Simulation summary

V$_2$YbKO$_7$ (#5) | the Hubbard-I limit (on PBEsol, with multiplets scaled to measurement) | mean lanthanide oxidation state in the Hubbard-I limit: 3 | valence-band-to-4f charge-transfer energy: 4.1 eV
RbEu(CO3)2 (R-3) | the Hubbard-I limit (on PBEsol, with multiplets scaled to measurement) | mean lanthanide oxidation state in the Hubbard-I limit: 3 | valence-band-to-4f charge-transfer energy: 2.58 eV